First-principles data

According to DFT-LDA, HfNi2Si2 (I4/mmm) has an electronic density of states near the Fermi level (within about 0.4 eV) of 0.525 states/eV per atom. At the DFT-LDA level, As substituting for S (As_S) (next to 1 Hg and 3 Mg) in MgHgS₂ (R3m, no. 160) (1 in 14) (remark: doubtful) shows a total magnetization of the cell of 0.499 μ_B and a largest single-site spin moment (m_max) of 0.233 μ_B. According to DFT (PBEsol), the (001) surface of Ta₂NbC₃ (Immm, no. 71) (18.9 Å film) has a surface energy of 3.71 J m⁻². According to WC, Si substituting for As (Si_As) in α-sodium hexafluoroarsenate (1 in 4) has a calculated width of the largest electronic gap close to EF of 5.039 eV and a calculated energy gap between occupied and unoccupied states of 0.000 eV. According to DFT (PBEsol), the (010) surface of SiSn (Cm, no. 8) (4.2 Å film, hydrogen-capped) has a calculated Eg of 1.75 eV. At the DFT (PBE) level, a neutral Ga vacancy (V_Ga) (site 3 of 5) in Ga₅Al₃As₈ (P3m1, no. 156) (48-atom cell) (remark: doubtful: the moment doesn't fit the electron count, so bands are partly filled on this k-mesh) shows a total magnetization of the cell of 0.556 μ_B and a largest single-site spin moment (m_max) of 0.055 μ_B. At the DFT (PBE) level, the (111) surface of gold (Im-3m, no. 229) (17.8 Å film) shows an electronic density of states near the Fermi level (within about 0.2 eV) of 0.256 states/eV per atom. According to MS2, the (110) surface of cubic gallium nitride (7.9 Å film) has an E_vac − E_VBM of 5.89 eV. When GaN (P63mc) is measured, the ionisation energy is 7.5 eV (p-type; sum of electron affinity and band gap). According to EAM (force field), Ag (Fm-3m) has a longitudinal sound speed in the polycrystalline material of 3.707 km s⁻¹, a transverse wave speed cT in a polycrystalline solid of 1.688 km s⁻¹ and a Debye temperature from elastic constants of 219.9 K. When it is measured, the longitudinal speed of sound is 3600 m/s, or 3.6 km/s (typical value), the transverse speed of sound is 1600 m/s and the Debye temperature is 215 K (representative value). According to DFT-LDA, a neutral Ti-on-vanadium antisite defect (Ti_V) in Ti₃V₂Si₃ (P6₃/mcm, no. 193) (32-atom cell) has an electronic density of states near the Fermi level (within about 0.4 eV) of 0.658 states/eV per atom. At the DFT (PBE) level, the (110) surface of HfTi2N3 (I4/mmm) (8.7 Å film) shows a ⟨dNN⟩ of 2.079 Å, a geometric slab thickness excluding atomic radii of 6.724 Å and a smallest interatomic separation of 2.018 Å. At the DFT-LDA level, Mg2SO (I-42d) shows a mass per unit volume of 2.401 g/cm3, a ⟨dNN⟩ of 2.085 Å, a cell length a of 8.679 Å, a lattice parameter c of 7.102 Å, a mean O–neighbor distance (4 nearest neighbors) of 2.030 Å and a mean S–neighbor distance (4 nearest neighbors) of 2.358 Å. At the DFT (PBEsol) level, a neutral O vacancy in TiGeO4 (I41/a) (24-atom cell) shows a calculated width of the largest electronic gap close to EF of 1.474 eV and a calculated energy gap between occupied and unoccupied states of 1.474 eV. At the RPBE level, a free-standing 2D crystal of lead chloride shows a calculated width of the largest electronic gap close to EF of 3.233 eV and a calculated energy gap between occupied and unoccupied states of 3.233 eV. At the DFT (PBE) level, rock-salt titanium nitride (Fm-3m, no. 225) shows an electronic density of states near the Fermi level (within about 0.2 eV) of 0.425 states/eV per atom and a mean carrier speed at the Fermi energy of 7.003 10⁵ m/s. According to DFT (PBE), the (100) surface of Ga₄AlP₅ (Imm2, no. 44) (3.9 Å film) has a surface energy of 0.60 J m⁻². At the DFT (PBE) level, YGa₂Sc₉N₁₂ (C2/m, no. 12) shows a mean Y–neighbor distance (6 nearest neighbors) of 2.325 Å and a mean Ga–neighbor distance (6 nearest neighbors) of 2.250 Å. At the r²SCAN+rVV10 level, a neutral Zr vacancy (V_Zr) (next to 2 S and 4 Se) in Zr₂SSe₃ (Cm, no. 8) (36-atom cell) (remark: doubtful: the cell, or its vacuum, may be too small for this result) shows a calculated width of the largest electronic gap close to EF of 0.972 eV and a calculated energy gap between occupied and unoccupied states of 0.000 eV. According to DFT (PBE), the (001) surface of calcium magnesium silicide (Pnma, no. 62) (8.2 Å film) (remark: doubtful: it includes the strain energy of another functional's geometry) has a surface energy of 0.87 J m⁻². According to HSE06 hybrid DFT, a free-standing 2D crystal of boron arsenide (P6₃/mmc, no. 194) (1 layer) has a calculated Eg of 1.19 eV. In the lab, bulk BAs (cubic (zinc blende), F-43m) shows a band gap of 1.82 eV (single crystal, 300 K, UV-visible absorption). According to DFT-LDA, a free-standing 2D crystal of CdI2-type ferrous chloride (1 layer) has an energy of cleavage of 0.16 J m⁻². According to r2SCAN meta-GGA, Sb substituting for Ge (site 1 of 3) in Ge3Si3N8 (Cc) (1 in 6) (remark: doubtful: it includes the strain energy of another functional's geometry) has a substitution energy E_sub of 3.64 eV. At the PET-MAD-S 1.6 (machine-learned potential) level, InAl₂P₂As (P3m1, no. 156) shows an elastic tensor component C44 of 33.12 GPa. According to WC, the (110) surface of VNiSi (F-43m) (3.9 Å film) (remark: doubtful: it includes the strain energy of another functional's geometry) has a surface energy of 2.32 J m⁻². According to DFT (PBE), the (100) surface of WMoSi4 (Cmmm) (11.4 Å film) has a vacuum work function of 4.23 eV. At the DFT (PBE) level, Al₅As₄Sb (I-4, no. 82) shows a cell length a of 9.216 Å and a lattice parameter c of 5.832 Å. According to PBE+D3(BJ), AuSb2 (Pa-3) has an electronic density of states near the Fermi level (within about 0.4 eV) of 0.419 states/eV per atom. According to DFT (PBE), a neutral S-on-Se antisite defect (S_Se) in CdMgSSe (R3m, no. 160) (28-atom cell) has an average displacement of first-nearest-neighbor atoms away from the defect site of -0.093 Å and a maximum host-atom displacement of 0.098 Å. At the PBE+D3(BJ) level, a free-standing 2D crystal of HfSnS₄ (C2/m, no. 12) (2 layers) shows an energy of cleavage of 0.35 J m⁻². According to DFT-LDA, Cd2MgSe3 (I-4m2) (remark: doubtful: it includes the strain energy of another functional's geometry) has an enthalpy of formation of -0.74 eV per atom. According to DFT (PBE), a neutral Si vacancy (V_Si) (site 3 of 6) in MoSi₃C₄ (Cm, no. 8) (32-atom cell) has an average displacement of first-nearest-neighbor atoms away from the defect site of 0.167 Å and a maximum host-atom displacement of 0.327 Å. At the r2SCAN meta-GGA level, the (10-10) surface of 2H-aluminum phosphide (16.7 Å film) shows an E_vac − E_VBM of 5.96 eV.